Within r²SCAN, PbMg5S3Se3 (Cm) (at 4 GPa) (remark: doubtful) is found to have a harmonic average of the effective mass of holes over crystal directions of 1.061 m_e.
Within PET-OMAD-S (machine-learned potential), Li8GeO6 (P63cm) (+3% uniaxial strain parallel to [1-100]) is found to have an atomic volume of 9.4 Å^3/atom. Measurements on unstrained Li8GeO6 (P63cm) find a volume of 9.37 Å³/atom (diffraction).
InGaNAs (Cm) was studied in LDA, where its atomic volume equals 18.5 Å^3/atom.
Within GW (G0W0 from PBE), Cu2InAlO4 (P2/m) is found to have a theoretical band gap of 2.27 eV.
Within GGA-PBEsol, In4Ga4As7Sb (Amm2) (-0.8% uniaxial strain parallel to [100]) is found to have a theoretical band gap of 0.00 eV.
Within LDA, Cr2S3 (R-3) is found to have a magnetic moment per atom of 0.00 Bohr magnetons per atom.
Na2TaNbO6 (R3) was studied in GW (G0W0 from PBE), where its theoretical band gap equals 4.15 eV.
Within GGA-PBE, BiSb3Zr4O14 (R-3m) is found to have an atomic volume of 13.9 Å^3/atom.
CoInSn2 (P-6m2) was studied in GGA-PBEsol, where its E_form equals 0.00 eV per atom.
Ca3Ga2O5Cl2 (I4/mmm) was studied in PBE+D3(BJ), where its E_form equals -2.46 eV per atom.
Within GGA-PBEsol, Be3MnAu3Hg (R3) ((0001) in-plane biaxial strain of +3%, no out-of-plane cell relaxation) (remark: doubtful) is found to have an elastic strain energy of 20.37 meV atom⁻¹.
Within HSE06@PBE, GeBiSb3Te7 (P3m1) ((0001) in-plane biaxial strain of +3%) (remark: doubtful: the step to a band edge, which was taken from another method's bands, may not hold here) is found to have a theoretical smallest direct gap of 0.220 eV.